tetragonal Ba₂SnTiO₆ in P4mm, initial structure: Pm | rSCAN | V/N: 13.5 Å³ per atom
hexagonal Cs₃AuS in P6₃/mmc | PET-OMAD-S (machine-learned potential) | V/N: 48.6 Å³ per atom
tetragonal Ga₂AlP₃ in I4̄m2, uniaxial [100] strain of +0.5% | MACE-MPA-0 (machine-learned potential) | V/N: 20.9 Å³ per atom
Al2AsSb in P-4m2 | LAK | V/N: 27.0 Å³ per atom
rhombohedral GeSi₃ in R3m | DFT-LDA | V/N: 20.1 Å³ per atom
ferroelectric lithium niobate in R3c, uniaxial [11̄00] strain of -1% | MACE-MPA-0+D3(BJ) (machine-learned potential) | V/N: 10.8 Å³ per atom [measured: unstrained LiNbO3 (R3c): volume 10.62 Å³/atom (300 K, diffraction)]
Fe2CoPd in P4/mmm | CHGNet 0.3.0 (machine-learned potential) | V/N: 12.6 Å³ per atom
cubic Cs₂TlMnF₆ in Fm3̄m | PET-OMat-S (machine-learned potential) | V/N: 20.4 Å³ per atom
WCrB8 in C2/m | DFT (PBE) | V/N: 8.1 Å³ per atom
alpha-cesium lead bromide | DFT (PBEsol) | V/N: 40.7 Å³ per atom [measured: volume 40.45 Å³/atom (diffraction)]
GaAlN2 in Pmc21 | rSCAN | V/N: 10.9 Å³ per atom
β-tin Si in I41/amd | AM05 | V/N: 15.0 Å³ per atom [measured: Si (Fd-3m): volume 20.02 Å³/atom (diffraction)]